DFT results

Q: What does DFT-HSE06 give for Ag5IF4 (space group C2/m, No. 12)?
A: The calculated energy gap is 1.18 eV.

Q: What does DFT-HSE06 give for PbO (space group Cmcm, No. 63)?
A: The calculated energy gap is 2.77 eV.
Measurements on PbO (α-PbO litharge, tetragonal, P4/nmm) find a band gap of 1.92 eV.

Q: What does DFT (LDA) give for LiSi2N3 (space group Cmc2_1, No. 36)?
A: The calculated energy gap is 4.97 eV.
Measurements on it find an optical gap of 6.4 eV (the energy of exciton creation, at an unstated temperature, by diffuse reflectance).

Q: What does DD-r2SCANH with spin-orbit coupling give for PtHgS2 (space group P2_1/c, No. 14)?
A: The calculated energy gap is 1.91 eV.